ZnScZr2 (P4mm, No. 99) by r²SCAN -> resistivity at 300 K 131.8 μΩ cm
TiSi4TaC6 (P3m1), +2.4% biaxial strain in the (10-10) plane by GGA-PBEsol (remark: doubtful) -> resistivity at 300 K 155.8 μΩ cm
kotulskite (PdTe) (P63/mmc, No. 194), (10-10)-plane biaxial strain: +1.2% by r²SCAN -> resistivity at 300 K 30.3 μΩ cm [experiment: unstrained PdTe (NiAs-type hexagonal, P63/mmc): resistivity 61.7 μΩ cm (single crystal, 300 K, four-probe resistivity)]
LaTiC (Pmmn, No. 59), in the LaScC lattice by r²SCAN -> resistivity at 300 K 118.0 μΩ cm
C14 Be2W (P63/mmc) by GGA-PBEsol -> resistivity at 300 K 33.2 μΩ cm
V3N2 (R-3c, No. 167) by GGA-PBEsol -> resistivity at 300 K 46.1 μΩ cm
Ta2VSi6 (C222, No. 21) by GGA-PBEsol -> resistivity at 300 K 37.1 μΩ cm
SrCa3Cu (Pm-3m, No. 221), in the SrCa3Pt lattice by r²SCAN -> resistivity at 300 K 22.2 μΩ cm